SiSn (010) surface [Imm2], H-terminated 11.1 Å slab; SCAN; ionization potential 4.75 eV
GeSb2S4 [R3m], neutral S vacancy (site 4 of 4), 28-atom cell, from the pure elements; SevenNet-0 (machine-learned potential) (remark: doubtful: it includes the strain energy of another functional's geometry); E_form 0.89 eV
L10 NiPt [P4/mmm], (110) surface, 9.5 Å film; WC; WF 5.29 eV
GaAl4P3As2 [R3m], (11-20) surface, 5.9 Å film; DFT-PBEsol; conduction band minimum below the vacuum level 5.16 eV
Sc2GaAlN4 [I-4], neutral antisite Ga on the Al sublattice, vs. pure elements, 32 atoms/cell; DFT-PBEsol; E_form 1.75 eV
Bi3SbS2Te4 [Cm], atomically thin sheet, 2-layer; PBE0@PBE; theoretical direct band gap 1.469 eV
CdI2-type CoO2, atomically thin sheet, 3-layer; r2SCAN+rVV10; density of states N(E) averaged over approximately EF ± 0.2 eV 0.655 states/eV per atom; spin polarisation near the Fermi level -97.47 %; max. atomic spin moment ms 0.718 μ_B
Td-WTe2; PBE+D3(BJ); cell parameter a 3.488 Å; lattice constant b 6.265 Å; c-axis length 13.58 Å; vs observed: a = 3.496, b = 6.282, c = 14.073 Å (orthorhombic Td, earlier experimental lattice parameter, on the paper's own axes)
β-Si3N4 (0001) surface, film 7.3 angstroms in thickness; DFT (LDA); ionization potential 5.91 eV
GaAl2PAs2 [P3m1], neutral Al-on-P antisite, 24-atom cell; DFT (LDA); theoretical energy separation between the highest filled and lowest empty states 0.000 eV
SrPd2PAs [P4mm]; DFT-PBEsol; density of states N(E) averaged over approximately EF ± 0.4 eV 0.413 states/eV per atom
1T-PtSe2, atomically thin sheet, 1L; DFT (LDA); conduction band minimum below the vacuum level 4.54 eV